Computed values

* Ge₂Ga₂O₅ (space group P3̄m1), P = 0.5 GPa: rev-vdW-DF2 length of lattice vector a 3.100 Å, unit-cell parameter c 12.76 Å, density 5.703 g/cm3, avg. NN distance rNN 2.130 Å, min. O–1NN distance 1.920 Å, maximum first-shell O–neighbour separation r_max 2.340 Å
* L12 PdAu₃ (space group Pm3̄m): PBEsol length of lattice vector a 4.028 Å, density 17.72 g/cm3, avg. NN distance rNN 2.848 Å, min. Pd–1NN distance 2.848 Å, maximum first-shell Pd–neighbour separation r_max 2.848 Å
* CuIn₂Bi₂ (space group I4mm): PBE+D3(BJ) length of lattice vector a 3.293 Å, unit-cell parameter c 22.75 Å, density 9.574 g/cm3, avg. NN distance rNN 3.048 Å
* Nb₃W₃Co₆Ag (space group Cm): r2SCAN length of lattice vector a 8.379 Å, b 4.850 Å, unit-cell parameter c 9.099 Å, density 12.20 g/cm3, avg. NN distance rNN 2.457 Å, conventional unit cell angle β 107.9 °
* TiO₂ (space group Pnma), +3% biaxial strain parallel to (001): PBE length of lattice vector a 6.157 Å, b 3.885 Å, unit-cell parameter c 8.630 Å, density 2.570 g/cm3, avg. NN distance rNN 1.863 Å, min. Ti–1NN distance 1.820 Å; vs expt.: unstrained TiO2 (phase not stated): density = 4170 kg/m³ (rhombic form)
* ordered Ga₀.₇₅Al₀.₂₅Sb (space group R3m), [0001] axis strained uniaxially by -1%: PBE length of lattice vector a 4.412 Å, unit-cell parameter c 42.55 Å, density 5.022 g/cm3, avg. NN distance rNN 2.679 Å, min. Al–1NN distance 2.685 Å, maximum first-shell Al–neighbour separation r_max 2.691 Å
* Rb2AgInF6 (space group Fm-3m): r2SCAN length of lattice vector a 8.919 Å, density 4.752 g/cm3, avg. NN distance rNN 2.324 Å; vs expt.: a = 8.897 Å (cubic elpasolite)
* CaNi2SiO6 (space group Cc): PBE+U length of lattice vector a 10.12 Å, b 8.883 Å, unit-cell parameter c 5.314 Å, conventional unit cell angle β 107.6 °
* Sr4HgCdGe2 (space group R-3m), at 2 GPa: PBEsol length of lattice vector a 5.373 Å, unit-cell parameter c 26.32 Å, density 6.124 g/cm3, avg. NN distance rNN 3.278 Å, min. Hg–1NN distance 3.271 Å, maximum first-shell Hg–neighbour separation r_max 3.283 Å
* Sr₃MgPtO₆ (space group R3̄c), [11̄00] axis strained uniaxially by -0.8%: PBE length of lattice vector a 9.678 Å, unit-cell parameter c 11.25 Å, density 6.281 g/cm3, avg. NN distance rNN 2.180 Å, min. Sr–1NN distance 2.479 Å, maximum first-shell Sr–neighbour separation r_max 2.756 Å; vs expt.: unstrained Sr3MgPtO6 (R-3c): a = 9.643, c = 11.111 Å (293 K, diffraction)
* BiNbSe4 (space group P2/m), +3% biaxial strain in the (100) plane: PBE+D3(BJ) length of lattice vector a 5.639 Å, b 3.834 Å, unit-cell parameter c 7.161 Å, density 6.632 g/cm3, avg. NN distance rNN 2.658 Å, min. Nb–1NN distance 2.582 Å
* HfWO₅ (space group Pm): PBE length of lattice vector a 3.915 Å, b 3.825 Å, unit-cell parameter c 6.658 Å, density 7.470 g/cm3, avg. NN distance rNN 1.905 Å, conventional unit cell angle β 99.53 °